DFT results

[PBEsol] MgFePd6 (Cmcm): volume per atom = 14.4 Å^3/atom
[PET-OMat-S (machine-learned potential)] TlGeTe3 (P21/m), at 2 GPa (remark: doubtful: the cells may differ in a second way, such as a distortion that only some of them made, so their differences needn't come from the stated change): volume per atom = 29.6 Å^3/atom
[r²SCAN] HfCrN (P4/nmm), +2% uniaxial strain along [001]: volume per atom = 12.0 Å^3/atom
[MACE-MPA-0 (machine-learned potential)] In3GaN2Sb2 (Pm): volume per atom = 24.2 Å^3/atom
[r²SCAN] MgO4 (P2/m): volume per atom = 11.2 Å^3/atom
[PBEsol] Zn3HgSSe3 (Pm): volume per atom = 23.1 Å^3/atom
[rVV10] Mg3CdHf4Pt6 (Pm): volume per atom = 19.5 Å^3/atom
[r²SCAN] Ca4Ni4Si3Ge (R3): volume per atom = 19.2 Å^3/atom
[r²SCAN] Hf3Si (I-4): volume per atom = 19.8 Å^3/atom
[HSE06] Ag3AuHg2O8 (P-1), -2% uniaxial strain along [100]: volume per atom = 12.9 Å^3/atom
[rev-vdW-DF2] GaS (R-3m), at 2 GPa: volume per atom = 20.7 Å^3/atom; vs experiment: GaS (P63/mmc) at ambient pressure: volume 21.57 Å³/atom (diffraction)
[r²SCAN] TiVGe (I4/mmm): volume per atom = 15.0 Å^3/atom
[r²SCAN] Zr2Ti3Ge4 (P2_1/c): volume per atom = 17.1 Å^3/atom
[PBEsol] Hf2MnPt9 (P4/mmm), spins alternating (110) planes: volume per atom = 15.4 Å^3/atom
[PBEsol] Pt4Co4Ge (I4/mmm): volume per atom = 13.0 Å^3/atom
[PBEsol] Sr2TiMoO6 (Fm-3m): volume per atom = 12.1 Å^3/atom
[PBEsol] NpCl3 (P6_3/m), +1.5% uniaxial strain along [0001]: volume per atom = 24.1 Å^3/atom; vs experiment: unstrained NpCl3 (P63/m): volume 25.36 Å³/atom (diffraction)
[r²SCAN] NaSrSbCl6 (P312): volume per atom = 29.4 Å^3/atom
[N12] LaSc3As4Se4 (Pm): volume per atom = 20.2 Å^3/atom
[r²SCAN] Y5Ge2O12 (C2/m): volume per atom = 12.7 Å^3/atom
[PET-OMAD-S (machine-learned potential)] ordered TiIn0.5Ga0.5 (P4/mmm): volume per atom = 16.8 Å^3/atom
[LDA] In2GaTe2S (P4mm), at 3 GPa: volume per atom = 24.8 Å^3/atom
[HSE06+D3(BJ)] C8H6N2S6 (P2_1/c), at 1 GPa: volume per atom = 12.4 Å^3/atom; vs experiment: C8H6N2S6 (P21/c) at ambient pressure: volume 13.60 Å³/atom (150 K, diffraction)
[PET-MAD-S 1.6 (machine-learned potential)] Sn (Cmcm), -3% biaxial strain in the (001) plane: volume per atom = 37.1 Å^3/atom; vs experiment: unstrained Sn (I41/amd): volume 27.06 Å³/atom (298 K, diffraction)